Calculated properties

[BEEF-vdW] ScIn2SiS2 (No. 15), pressure: 2 GPa: density of states within about 0.4 eV of the Fermi level = 0.237 states/eV per atom
[DFT-r2SCAN] LiAl2 (No. 225): energy of formation = 0.23 eV/atom
[DFT-PBEsol] In8AsPS4 (Amm2): density of states within about 0.4 eV of the Fermi level = 0.272 states/eV per atom
[SCAN] LaRhSi2 (No. 63): density of states within about 0.2 eV of the Fermi level = 0.502 states/eV per atom
[rev-vdW-DF2] SnS2O8 (No. 12), pressure: 3 GPa: volume = 11.9 Å³/atom
[DFT-HSE06] CoPtNi2Si4 (I4mm), +2.4% biaxial strain in the (001) plane, other dimensions held: calculated band gap = 0.00 eV
[DFT-PBEsol] K2AgMnBr6 (No. 12), (110)-layered antiferromagnetic order: largest spin moment on one atom = 3.761 μB, energy relative to the ferromagnetic start = 56.36 meV per Mn atom
[DFT-r2SCAN] IrCoAl2 (P4/mmm), +1% biaxial strain in the (001) plane: lattice constant a = 2.960 Å, lattice constant c = 5.752 Å, density = 10.06 g/cm³, mean distance to the nearest neighbour = 2.515 Å, shortest distance from Co to its first shell of neighbours = 2.490 Å, longest distance from Co to its first shell of neighbours = 2.490 Å
[DFT-HSE06] ZrLiGe (No. 139): density of states within about 0.2 eV of the Fermi level = 0.282 states/eV per atom
[PET-OMat-S (machine-learned potential)] TiRhCoPb (No. 160): energy of formation = -0.17 eV/atom
[r²SCAN0] beta-gallium(II) sulfide (No. 194), under uniaxial strain of +0.75% in the [11-20] direction: calculated band gap = 3.32 eV; vs experiment: unstrained GaS (beta polytype, hexagonal, P63/mmc): band gap 2.59 eV (77 K)
[PBEsol+D3(BJ)-ATM] Sr3Ta2TiO9 (No. 164), under uniaxial strain of -0.8% in the [11-20] direction: volume = 12.4 Å³/atom
[DFT-HSE06] La2Lu2In2O (No. 139): energy of formation = -1.29 eV/atom
[MACE-MPA-0 (machine-learned potential)] Mg5Y (No. 191): energy relative to the Cmmm structure = 61.29 meV/atom
[vdW-DF2] PbWO4 (I41/amd) (remark: without LO-TO splitting): top optical phonon = 883 cm-1; vs experiment: PbWO4 (scheelite, I41/a): highest zone-centre phonon 905 cm⁻¹ (Ag W-O stretch, Raman)
[MACE-MPA-0 (machine-learned potential)] Hf2FePtSb2 (No. 122): elastic constant C44 = 43.22 GPa, Poisson's ratio (Hill average) = 0.358, longitudinal speed of sound in a polycrystal = 4.095 km/s, transverse speed of sound in a polycrystal = 1.928 km/s, elastic Debye temperature = 237.7 K
[DFT-r2SCAN] Nb2W7 (No. 164): volume = 16.3 Å³/atom
[DFT-PBEsol] Mn2NiMoO6 (No. 146), pressure: 4 GPa (remark: doubtful): net moment = 0.61 μB/atom
[MEAM (force field)] Co4Pd (I4/mmm), -0.75% biaxial strain in the (100) plane: energy relative to the unstrained cell = 1.619 meV/atom, mean in-plane stress, positive in tension = -2.942 GPa
[PET-OMat-S (machine-learned potential)] La2V2C3 (No. 12): energy of formation = -0.34 eV/atom
[SevenNet-0 (machine-learned potential)] TaRuNiPt (No. 47): volume = 14.5 Å³/atom
[DFT-HSE06] Sc4SnAsTe2 (No. 10): density of states within about 0.2 eV of the Fermi level = 0.297 states/eV per atom, shear modulus (Hill average) = 44.64 GPa, Young's modulus (Hill average) = 110.9 GPa, Poisson's ratio (Hill average) = 0.242, longitudinal speed of sound in a polycrystal = 4.923 km/s, transverse speed of sound in a polycrystal = 2.873 km/s
[PBEsol+U] PbZn2O3 (No. 71): hole mass (harmonic mean over directions) = 0.612 m_e
[PET-OMat-S (machine-learned potential)] La6MoO12 (R-3): volume = 16.2 Å³/atom
[DFT-PBEsol] CrAl3 (No. 139), under uniaxial strain of -2% in the [001] direction (remark: not the ground state): mean transverse strain = 0.492 %
[DFT (LDA)] Zr2TiVS8 (No. 164), pressure: 2 GPa: largest spin moment on one atom = 1.014 μB
[optB86b-vdW+SOC] ZrVSi (No. 189): density of states within about 0.2 eV of the Fermi level = 1.016 states/eV per atom, largest spin moment on one atom = 0.597 μB, largest orbital moment on one atom, in size = 0.054 μB
[TM] Fe6Ga2N (P4/mmm), +0.8% biaxial strain in the (001) plane: net moment = 1.18 μB/atom
[DFT-r2SCAN] VZn5Ag2 (No. 139), with the lattice vectors of VAu5Ag2 (remark: doubtful): density of states within about 0.2 eV of the Fermi level = 0.401 states/eV per atom, largest spin moment on one atom = 2.521 μB
[AM05] Ba2TiSnO6 (No. 225), -1.5% (001) biaxial strain: volume = 13.2 Å³/atom
[PET-OMat-S (machine-learned potential)] Mg3CdHf4Pd6 (No. 6): bulk modulus = 106 GPa
[r²SCAN+D3(BJ)] Sc4SeSTe4 (No. 6): volume = 27.8 Å³/atom